Hf$_{3}$GeSn$_{2}$ (P$\bar{6}$m2) | GGA-PBE (remark: doubtful) | length of lattice vector c 10.40 Å
TlBiOSe (C2/m) | LDA | computed electronic band gap 0.33 eV
HfSi5C4Ge2 (Pmm2) | GGA-PBE | V/N 14.6 Å^3/atom
body-centered cubic tantalum metal | PBE+SOC | V/N 18.3 Å^3/atom [experiment: volume = 18.06 Å³/atom (diffraction)]
Pt$_{2}$Ni$_{2}$SiGe$_{3}$ (Pm) | PET-OMat-S (machine-learned potential) | V/N 15.0 Å^3/atom
LiAgO (I4/mmm) | MACE-MPA-0+D3(BJ) (machine-learned potential) | V/N 13.2 Å^3/atom
Ni$_{3}$Sn$_{2}$Sb$_{2}$ (Cm), (001)-plane biaxial strain: -1.5% | GGA-PBEsol | unit-cell edge length a 11.94 Å | b-axis length 3.970 Å | length of lattice vector c 5.318 Å | density ρ 8.906 g/cm3 | average nearest-neighbour interatomic distance 2.546 Å | shortest bond length from Ni to its first coordination sphere 2.478 Å
Zn$_{2}$STe (R3m), (0001) in-plane biaxial strain of +1.6%, no out-of-plane cell relaxation | PET-OMAD-S (machine-learned potential) (remark: without LO-TO splitting) | highest phonon wavenumber at q = 0 (without LO–TO splitting) 286 cm^-1
Mg$_{2}$GeSiN$_{4}$ (Pc) | GGA-PBEsol | V/N 11.2 Å^3/atom
delta-AuSn (P63/mmc), +2% biaxial strain in the (10-10) plane | PET-OMat-S (machine-learned potential) | total energy per atom referenced to zero strain 4.609 meV per atom | average of the two in-plane principal stresses (tension taken as positive) 1.469 GPa
ilmenite-type manganese metastannate, (0001)-plane biaxial strain: +3% | GGA-PBEsol | maximum spin magnetic moment on a single atom 4.334 μ_B
FePI (Pmn2$_{1}$) | r²SCAN | hole effective mass (harmonic mean over directions) 0.651 m0 | G$_{VRH}$ 65.02 GPa | Hill-averaged Young's modulus 156.4 GPa | Poisson's ratio (Voigt–Reuss–Hill average) 0.203 | aggregate compressional wave velocity V$_{P}$ 5.186 km s⁻¹
orthorhombic strontium hydride | PBE0@PBE | computed electronic band gap 4.81 eV
PtCo3GeSi3 (Pm), -1.2% biaxial strain in the (001) plane | GGA-PBEsol (remark: doubtful: it includes the strain energy of another functional's geometry) | total energy per atom referenced to zero strain -1.513 meV per atom
CaF2-type cobalt disilicide, (001)-plane biaxial strain: +1.2% | GGA-PBE (remark: without LO-TO splitting) | highest phonon wavenumber at q = 0 (without LO–TO splitting) 337 cm^-1
beta-LiAsSe$_{2}$ | GGA-PBE (remark: doubtful: it includes the strain energy of another functional's geometry) | total-energy difference E − E_C2/m -13.16 meV per atom